Computed values

Formula, Symmetry, System, Theory, Remark, Mean atomic volume [Å³/atom], lab value
FeCo2Zn, "Fm-3m, #225", -, HISS, -, 12.7, -
Ta4AlSn, I422, -, MS1, -, 18.0, -
Ta4CoCu3Al4, Amm2, at 10 GPa, DFT-PBEsol, -, 13.4, -
Ag3AsSe3, "R3c, #161", (0001) plane strained biaxially by -1.5%, PET-MAD-S 1.6 (machine-learned potential), -, 23.9, unstrained Ag3AsSe3 (R3c): volume = 23.06 Å³/atom (diffraction)
Hf2ZrO, "Cc, #9", (001) plane strained biaxially by +1%, HISS, -, 17.6, -
ordered Hf0.25Zr0.75CoPdIn, "P-43m, #215", -, MACE-MPA-0 (machine-learned potential), -, 16.8, -
CuTePSe, "R3m, #160", -, DFT-r2SCAN, -, 24.2, -
LiNbIrTl, "F-43m, #216", -, DFT-HSE06, -, 16.0, -
CaHgPH, "R-3m, #166", -, DFT-r2SCAN, -, 18.8, -
K2CuC2O6, "Fdd2, #43", under an applied pressure of 3 GPa, CHGNet 0.3.0 (machine-learned potential), -, 13.2, K2CuC2O6 (Fdd2) at ambient pressure: volume = 14.11 Å³/atom (diffraction)
In6AlSb3As4, "R3m, #160", -, MACE-MPA-0 (machine-learned potential), -, 25.0, -
C16H2Br2F10N4, "P-1, #2", under an applied pressure of 4 GPa, vdW-DF2, -, 10.8, "C16H2Br2F10N4 (P-1) at ambient pressure: volume = 12.45 Å³/atom (100 K, diffraction)"
InHF2, "P63/mmc, #194", -, DFT-HSE06, -, 19.8, -
Ti2NbNi3Cu3Al3, Imm2, at 15 GPa, DFT-PBEsol, -, 12.0, -
CaTi2O4-type magnesium aluminium oxide, -, -, PET-MAD-S 1.6 (machine-learned potential), -, 8.5, MgAl2O4 (Fd-3m): volume = 9.87 Å³/atom (diffraction)
ordered Hf0.5Ti0.5Rh3In2, "Amm2, #38", (001) plane strained biaxially by -2%, PET-MAD-S 1.6 (machine-learned potential), doubtful: it relaxed to a cell whose proportions differ from the given one's by over 8%, 16.1, -
ordered Ta0.25Nb0.75Fe2, "R3m, #160", spin-paired calculation, DFT-r2SCAN, -, 12.5, -
Sr2GeO4 (strontium orthogermanate), "Ama2, #40", -, DFT-PBEsol, -, 15.4, -
C6F8O4, "P-1, #2", -, HSE06+D3, -, 12.5, -
RhNi6Ag, "P4/mmm, #123", -, DFT-PBEsol, -, 11.6, -
Mo2AlN, "P63/mmc, #194", (11-20) plane strained biaxially by +1%, PET-OMat-S (machine-learned potential), -, 13.0, -
La2NiSi3, "P-62m, #189", -, PET-OMat-S (machine-learned potential), -, 20.7, -
Ra2SH2, "I4/mmm, #139", -, LAK, -, 26.0, -
CuAu-type copper indium disulfide, -, -, DFT (LDA), -, 20.1, CuInS2 (I-42d): volume = 21.04 Å³/atom (diffraction)